formula	symmetry	system	method	remark	result	observed
CdZnSeTe	Pmm2	-	Stillinger-Weber (force field)	-	wavenumber of the lowest-lying optical phonon at the Brillouin zone centre (negative if imaginary) 97.14 cm-1	-
Ti3IrSi4	Pm	+1% biaxial strain in the (001) plane	PBE	-	V/N 15 Å3/atom	-
Ta2O5	Pmm2	+3% [010] uniaxial strain	optB88-vdW	-	direction-averaged hole mass mh (harmonic mean) 1.794 m_e	-
SnPtSe4	-	sheet	PBEsol	-	wavenumber of the lowest-lying optical phonon at the Brillouin zone centre (negative if imaginary) 77.93 cm-1	-
NbSbO5	Cc	-	SevenNet-l3i5 (machine-learned potential)	-	V/N 12 Å3/atom	-
Mn4Hg3Pd	Im-3m	-	WC	-	maximum atom-resolved spin moment 3.819 μ_B	-
SrCaCu2O4	I4/mmm	biaxially strained by +0.5% in the (001) plane	CHGNet 0.3.0 (machine-learned potential)	-	strain energy Es 0.638 meV per atom; average in-plane normal stress (+ tensile, − compressive) 1.578 GPa	-
8H-ZnS	P63mc	(0001) in-plane biaxial strain of +2.4%, no out-of-plane cell relaxation	PET-OMat-S (machine-learned potential)	-	strain energy Es 11.70 meV per atom; average in-plane normal stress (+ tensile, − compressive) 3.645 GPa	-
SnGe2Te3	Cm	biaxially strained by -3% in the (100) plane	PET-OMat-S (machine-learned potential)	-	V/N 29 Å3/atom	-
GeSi5	P3m1	under uniaxial strain of +2% in the [0001] direction, other dimensions fixed	HSE06@PBE	-	calculated band gap Eg 1.1 eV	-
Mn4Zr2Si5	Ibam	-	PBE	-	V/N 14 Å3/atom	-
cubic Na3PS4	-	under uniaxial strain of +4.5% in the [111] direction, other dimensions fixed	HSE06@PBE	-	calculated band gap Eg 3.4 eV	unstrained Na3PS4 (P-421c): band gap 4.05 eV (powder, UV-vis diffuse reflectance)
PbZnSSe	P3m1	-1.5% [1-100] uniaxial strain	vdW-DF2	doubtful: the gap is so narrow that the bands may be inverted	average electron effective mass 0.12 m_e	-
rutile TiO2	-	+4.5% [110] uniaxial strain	GW (G₀W₀@PBE)	-	calculated Eg^dir 3.329 eV	unstrained TiO2 (rutile, P42/mnm): smallest direct gap 3.2 eV
cubic CsPbF3	Pm-3m	-1.5% uniaxial strain along [001]	PET-MAD-S 1.6 (machine-learned potential)	-	V/N 22 Å3/atom	unstrained CsPbF3 (Pm-3m): volume 21.77 Å³/atom (diffraction)
Ge3C	P21/m	-	PET-OMAD-S (machine-learned potential)	-	ΔEf 0.8 eV per atom	-
ferroelectric LiNbO3	-	biaxially strained by -0.75% in the (0001) plane	PBE	-	lattice constant a 5.147 Å; c-axis length 14.06 Å; theoretical density 4.564 g/cm^3; mean nearest-neighbor separation 1.918 Å; shortest Nb nearest-neighbour distance 1.883 Å; longest Nb–neighbour distance in the first coordination sphere 1.883 Å	unstrained LiNbO3 (R3c): a = 5.152, c = 13.834 Å (powder XRD); unstrained LiNbO3 (trigonal, R3c): density 4.64 g/cm³ (X-ray density)
HfWSiC	Pmmm	-	r2SCAN	-	electronic density of states near the Fermi level (within about 0.2 eV) 0.512 states/eV per atom	-
rutile SnO2	P42/mnm	-3% uniaxial strain along [001], other dimensions held	HSE06@PBE	-	calculated Eg^dir 3.165 eV	unstrained SnO2 (P42/mnm): band gap 3.54 eV
In8WSSe6	P3m1	-	LDA	-	electronic density of states near the Fermi level (within about 0.4 eV) 0.324 states/eV per atom	-
Hg2SeTe	P3m1	-	PBEsol	without LO-TO splitting	maximum zone-center phonon frequency (no LO-TO splitting) 161 cm-1	-
TaCoAl2	P4/mmm	-	WC	-	electronic density of states near the Fermi level (within about 0.2 eV) 0.690 states/eV per atom; mean Fermi velocity ⟨vF⟩ 3.652 10⁵ m/s	-
CoSb2Te4	-	nanosheet, under an in-plane biaxial strain of +1.5%	PBEsol	-	electronic density of states near the Fermi level (within about 0.2 eV) 0.568 states/eV per atom; spin polarization around the Fermi energy 51.76 %; maximum atom-resolved spin moment 0.960 μ_B	-
CdZnTe2	P3m1	-	PET-OMat-S (machine-learned potential)	-	V/N 33 Å3/atom	-
BaH2	P42/mnm	-	TPSS	doubtful: it includes the strain energy of another functional's geometry	energy per atom referenced to the P63/mmc structure 154.3 meV per atom	-
SiO2	P6322	at a pressure of 8 GPa	MACE-MPA-0 (machine-learned potential)	-	wavenumber of the lowest-lying optical phonon at the Brillouin zone centre (negative if imaginary) -84.60 cm-1	-
Ti3Cr2N5	C2/m	-0.8% biaxial strain in the (010) plane	rVV10	-	calculated band gap Eg 0.0 eV	-
Cd6Se5Te	Cm	-	PBEsol	-	V/N 29 Å3/atom	-
Pt2PdNiSi4	Pm	at a pressure of 20 GPa	MACE-MPA-0 (machine-learned potential)	-	V/N 13 Å3/atom	-
Hf4ZrC5	I4/mmm	+1.5% biaxial strain in the (001) plane, other dimensions held	PET-OMat-S (machine-learned potential)	-	strain energy Es 10.01 meV per atom; average in-plane normal stress (+ tensile, − compressive) 8.190 GPa	-
ZrSiO4	P321	with the lattice vectors of GeSiO4	revTPSS	-	average electron effective mass 0.61 m_e	-
Ga3PAs2	P3m1	sheared by +2.25% between the [1-100] and [0001] axes	HSE06@PBE	-	calculated band gap Eg 1.6 eV	-